Simulation summary

Cr2Pd3Pt3 [Fmmm], spins ferromagnetic
functional: N12
density of states within about 0.4 eV of the Fermi energy: 1.175 states/eV per atom
spin polarization P close to the Fermi level: 54.00 %
largest local magnetic moment (spin contribution): 2.569 Bohr magnetons

Al4Nb3C6 [R-3m]
functional: r2SCAN meta-GGA
density of states within about 0.4 eV of the Fermi energy: 0.236 states/eV per atom

TiW3S6Se2 [R-3m]
functional: AM05
density of states within about 0.4 eV of the Fermi energy: 0.505 states/eV per atom

Pt3Pb3STe5 [Cm]
functional: DFT (PBEsol)
density of states within about 0.4 eV of the Fermi energy: 0.363 states/eV per atom

Ba4TeSI2 [P2/m]
functional: r2SCAN meta-GGA
density of states within about 0.4 eV of the Fermi energy: 0.466 states/eV per atom

MnN [I4/mmm], +2% biaxial strain in the (100) plane, other dimensions held
functional: DFT (PBEsol)
density of states within about 0.4 eV of the Fermi energy: 0.486 states/eV per atom
largest local magnetic moment (spin contribution): 2.907 Bohr magnetons
E_strained − E_unstrained: 11.03 meV atom⁻¹
mean in-plane stress σ∥ (positive = tensile): 10.15 GPa
expt.: unstrained MnN (theta-MnN, tetragonally distorted NaCl type, I4/mmm): ordered moment 3.3 μB (for Mn, 300 K, neutron powder diffraction)

Ru5Pt2Si2Ge2 [P3m1], at 20 GPa
functional: MS0
density of states within about 0.4 eV of the Fermi energy: 0.507 states/eV per atom

MoSn3S8 [P3m1]
functional: r²SCAN+rVV10
density of states within about 0.4 eV of the Fermi energy: 0.197 states/eV per atom

Co2TaN3 [C2/m]
functional: DFT (PBEsol)
density of states within about 0.4 eV of the Fermi energy: 0.607 states/eV per atom
Hill shear modulus: 97.34 GPa
Young's modulus (Voigt–Reuss–Hill average): 264.9 GPa
νH: 0.361
polycrystalline longitudinal elastic wave velocity vl: 6.431 km s⁻¹
S-wave velocity of the polycrystalline material: 3.002 km s⁻¹

Hf2Nb3MoN6 [Amm2], -1% biaxial strain in the (001) plane
functional: r2SCAN meta-GGA
density of states within about 0.4 eV of the Fermi energy: 0.328 states/eV per atom
E_strained − E_unstrained: 4.575 meV atom⁻¹
mean in-plane stress σ∥ (positive = tensile): -6.721 GPa

Mn8Co10NiPd [I4/mmm]
functional: mBEEF
density of states within about 0.4 eV of the Fermi energy: 0.796 states/eV per atom
spin polarization P close to the Fermi level: 34.30 %
largest local magnetic moment (spin contribution): 3.055 Bohr magnetons

LaFe4Al8 [I4/mmm], at 5 GPa
functional: PBEsol+SOC
density of states within about 0.4 eV of the Fermi energy: 0.625 states/eV per atom
largest local magnetic moment (spin contribution): 1.487 Bohr magnetons
largest magnitude of the atomic orbital moment μL: 0.049 Bohr magnetons